First-principles data

PZT 50/50 (Pb₂ZrTiO₆) (No. 160) by DFT-LDA -> volume 13.0 Å³ per atom
SnGe3S2Se2 (Pm), +2.4% uniaxial strain along [010], other dimensions held by GGA-PBEsol (remark: doubtful) -> mean electron mass 0.30 electron masses
NbO₆SnSr₂ (No. 123) by AM05 -> density of states within about 0.2 eV of the Fermi level 0.416 states/eV per atom
Ni₃RuSi₈ (No. 65), +1% biaxial strain parallel to (001) by GGA-PBEsol -> lattice constant a 7.816 Å, lattice constant b 10.97 Å, lattice constant c 3.805 Å, density 5.107 g/cm³, mean distance to the nearest neighbour 2.350 Å, shortest distance from Ru to its first shell of neighbours 2.392 Å
Li2NiTiS4 (P2/m), +1% uniaxial strain along [001] by GGA-PBEsol -> density of states within about 0.2 eV of the Fermi level 0.474 states/eV per atom, spin polarisation near the Fermi level -28.11 %, largest spin moment on one atom 0.234 μB, energy relative to the unstrained cell 0.263 meV/atom, uniaxial stress, positive in tension 0.611 GPa
GaN₅Sc₂Y₂ (No. 160) by GGA-PBEsol -> mean electron mass 0.27 electron masses
C₂NbTa (No. 187), at 3 GPa by GGA-PBEsol -> lattice constant a 3.079 Å, lattice constant c 5.294 Å, density 11.38 g/cm³, mean distance to the nearest neighbour 2.216 Å
Be₃Cd₃SSe₅ (No. 156), -4.5% biaxial strain parallel to (0001) by PBEsol+D3 -> mean electron mass 0.11 electron masses
Co₃NiPbSi (No. 156), uniaxial ε_[0001] = -1.5%, ε_⊥ = 0 by GGA-PBEsol (remark: doubtful) -> net moment 0.31 μB per atom
Ag₂GeS₃ (No. 9) by HSE06 hybrid DFT -> calculated smallest direct gap 1.288 eV [expt.: Ag2GeS3 (Cmc21): smallest direct gap = 2.13 eV (powder, UV-vis diffuse reflectance)]
B₃COs₂ (No. 31), at 8 GPa by GGA-PBE -> lattice constant a 2.823 Å, lattice constant b 8.263 Å, lattice constant c 4.582 Å, density 13.20 g/cm³, mean distance to the nearest neighbour 1.865 Å, shortest distance from B to its first shell of neighbours 1.668 Å
mullite-type Al₄Bi₂O₉, -1.5% biaxial strain parallel to (001) by GGA-PBEsol -> lattice constant a 7.577 Å, lattice constant b 8.029 Å, lattice constant c 5.758 Å, density 6.351 g/cm³, mean distance to the nearest neighbour 1.854 Å, shortest distance from O to its first shell of neighbours 1.740 Å [expt.: Al4Bi2O9 (Pbam): a = 7.713, b = 8.114, c = 5.691 Å (diffraction, on the paper's own axes); unstrained Al4Bi2O9 (Pbam): density = 6220 kg/m³]